DFT results

Q: What does r²SCAN give for SrZnF₄ in Cmcm, No. 63?
A: The V/N is 14 Å^3/atom.
In the lab, SrZnF4 (I41/a) shows a volume of 14.42 Å³/atom (diffraction).

Q: What does PET-OMat-S (machine-learned potential) give for MgLa2VO6 in R-3?
A: The V/N is 12 Å^3/atom.

Q: What does rVV10 give for Ar in Im3̄m, No. 229 (at 2 GPa)?
A: The V/N is 28 Å^3/atom.

Task: estimate the PET-OMAD-S (machine-learned potential) result for CdHgZn₆Te₈ in Cm, No. 8 (-3% uniaxial strain along [010]).
Answer: V/N 29 Å^3/atom

Q: What does r²SCAN give for Ca4CdPb2 in R-3m?
A: The V/N is 32 Å^3/atom.

Task: estimate the r²SCAN result for InCr₄NiSe₈ in F4̄3m, No. 216.
Answer: V/N 21 Å^3/atom

Task: estimate the r²SCAN result for Cu₂ZnSnSeTe₃ in Ama2, No. 40.
Answer: V/N 27 Å^3/atom

Q: What does GGA-PBEsol give for NbAu₅ in Cmmm, No. 65 (+1% biaxial strain in the (001) plane)?
A: The V/N is 17 Å^3/atom.